Simulation summary

Ni$_3$Fe$_2$Mn(1 0 1) surface [P4/mmm], t$_{film}$ = 4.8 Å by hybrid DFT (HSE06) (remark: doubtful: it includes the strain energy of another functional's geometry) => surface energy 1.83 J/m²
NiCuSbS$_3$ [P2$_1$2$_1$2$_1$] by hybrid DFT (HSE06) => ΔE$_f$ -0.44 eV atom⁻¹
MoZrHfO$_6$ [Cm] by DFT (r2SCAN) => calculated band gap 0.00 eV
Al$_2$SrO$_4$ [Ama2] by B1WC => calculated widest gap in the density of states around E$_F$ 5.365 eV, calculated energy gap between occupied and unoccupied states 5.365 eV; vs measured: Al2SrO4 (P21): optical gap 6.5 eV (onset of fundamental absorption in VUV spectra)
Bi3GaO6 [P21/c], (001) surface, 4.1 Å film by DFT-PBEsol (remark: doubtful: the cell's symmetry or starting geometry may have kept it from a lower structure) => E$_{vac}$ − E$_{VBM}$ 4.75 eV
Ru2Rh3CoAl6 [I4/mmm], neutral Rh vacancy (8-fold site), 24-atom cell by HSE12s => DOS near E$_F$ (about ±0.4 eV) 0.170 states/eV per atom
Ba5Pd2Au [Fmmm], neutral Au vacancy, 32-atom cell, from the pure elements by MACE-MPA-0 (machine-learned potential) => ΔE$_f$ 1.65 eV
Sr2CaAu2 [P4/mbm], neutral Au vacancy, 40-atom cell by r2SCAN+SOC => DOS near E$_F$ (about ±0.4 eV) 0.594 states/eV per atom
Hg$_3$CdTe$_4$(11$\bar{2}$0) surface [R3m], t$_{film}$ = 4.6 Å by HISS => electron affinity χ 3.41 eV
Zn$_5$Cu$_4$Rh(1 0 1) surface [P4/mmm], t$_{film}$ = 8.7 Å by r2SCAN+SOC => workfunction 4.29 eV
Bi$_2$KCs$_5$ [P$\bar{6}$m2], Ba$_{\mathrm{K}}$, site fraction 1/4 by DFT (r2SCAN) => substitution energy E$_{sub}$ -0.18 eV
ScAuSi [P-6m2], (11-20) surface, 6.3 Å film by DFT (r2SCAN) => surface energy 1.56 J/m²
NiIr$_2$O$_6$(0 0 1) surface [P4$_2$/mnm], t$_{film}$ = 13.9 Å by DFT (LDA) => workfunction 6.16 eV
Ag2CuAl [P4mm], (110) surface, 8.5 Å film by DFT (r2SCAN) => surface energy 1.14 J/m²
TiNiAl2 [P4/mmm], (110) surface, 10.0 Å film by DFT (r2SCAN) => DOS near E$_F$ (about ±0.2 eV) 0.718 states/eV per atom
Pd$_3$S$_2$(10$\bar{1}$1) surface [R32], t$_{film}$ = 8.7 Å by DFT-PBEsol => workfunction 4.87 eV
Ra2IrNiO6 [Fm-3m], Cu substituting for Ni, 1 in 4 by DFT (r2SCAN) (remark: doubtful: the cell's symmetry or starting geometry may have kept it from a lower structure) => mean dopant-site bond length (CN = 6) 2.132 Å
delafossite CoPdO$_2$ [R$\bar{3}$m], Mn$_{\mathrm{Co}}$, site fraction 1/7 by DFT (r2SCAN) => unit cell dimension a 2.833 Å, lattice parameter c 17.88 Å, mean dopant-site bond length (CN = 6) 1.913 Å, lattice volume change on a per-atom basis 1.209 %
SnSeTe [C2/m] by optB86b-vdW (remark: doubtful: it includes the strain energy of another functional's geometry) => ΔE$_f$ -0.22 eV atom⁻¹
β-CuCNS [P6$_3$mc], Bi$_{\mathrm{S}}$, site fraction 1/8 by BLYP (remark: doubtful) => net magnetic moment of the simulation cell (spin only) 0.187 μB, maximum atom-resolved spin moment 0.046 μB
SnLi$_6$Si$_2$F$_{18}$ [P3] by r2SCAN+D3(BJ) => CBM effective mass 1.57 m_e
Sn$_3$PS$_4$F$_3$ [R3], Sn$_{\mathrm{S}}^{0}$ (site 2 of 2), supercell of 33 atoms by hybrid DFT (HSE06) => calculated widest gap in the density of states around E$_F$ 1.319 eV, calculated energy gap between occupied and unoccupied states 1.319 eV
Al$_7$GaP$_8$ [P$\bar{4}$2m], V$_{\mathrm{Al}}^{0}$ (site 2 of 4), supercell of 64 atoms by hybrid DFT (HSE06) => calculated widest gap in the density of states around E$_F$ 1.000 eV, calculated energy gap between occupied and unoccupied states 0.922 eV, net magnetic moment of the simulation cell (spin only) 3 μB, maximum atom-resolved spin moment 0.385 μB
NbCoCuIn [F-43m], (110) surface, 4.3 Å film by DFT (r2SCAN) => workfunction 4.44 eV